Calculated properties

Task: estimate the r2SCAN result for Hf2ZrWN6 in Pmm2.
Answer: computed band-gap energy 0.00 eV

Task: estimate the r²SCAN+rVV10 result for K2Ca(SO4)2·H2O in P21/m.
Answer: computed band-gap energy 6.35 eV

Task: estimate the r2SCAN result for Ca3LaMnBi5 in P21/m.
Answer: computed band-gap energy 0.29 eV

Q: What does r2SCAN give for LiMnOs3 in P2/c?
A: The computed band-gap energy is 0.00 eV.

Q: What does r2SCAN give for Na15BaIn4O9F11 in Cm?
A: The computed band-gap energy is 1.54 eV.

Task: estimate the r²SCAN+U+rVV10 result for Cu2CoSbO5 in P-1.
Answer: computed band-gap energy 0.16 eV

Q: What does HSE06 give for Ba2Sr2MnFeTaWO12 in Cc?
A: The computed band-gap energy is 1.72 eV.

Q: What does HSE06 give for BaCo2NbN3 in P21/m?
A: The computed band-gap energy is 0.00 eV.

Task: estimate the G0W0 with spin-orbit coupling result for Bi4O7 in P-1.
Answer: computed band-gap energy 2.35 eV
Experiment gives Bi4O7 (P-1) a band gap of 1.89 eV (optical gap quoted from earlier work).

Q: What does r²SCAN+U give for MnTiO4 in Cmmm?
A: The computed band-gap energy is 1.23 eV.

Q: What does GW (G0W0 from r²SCAN) give for Ti2Ge3SiF18 in P-1 (start: r²SCAN)?
A: The computed band-gap energy is 7.88 eV.

Q: What does r2SCAN give for Na3Sr5Nb4V4O24 in P1?
A: The computed band-gap energy is 0.12 eV.

Task: estimate the HSE06 result for Mg5Fe2O8 in P-3m1.
Answer: computed band-gap energy 2.93 eV

Task: estimate the PBEsol result for Co5AlSi2 in P4/mmm.
Answer: computed band-gap energy 0.00 eV

Task: estimate the HSE06 result for SiTe2 in Ibam.
Answer: computed band-gap energy 1.12 eV

Task: estimate the r²SCANh result for indium vanadate in Pca21.
Answer: computed band-gap energy 2.78 eV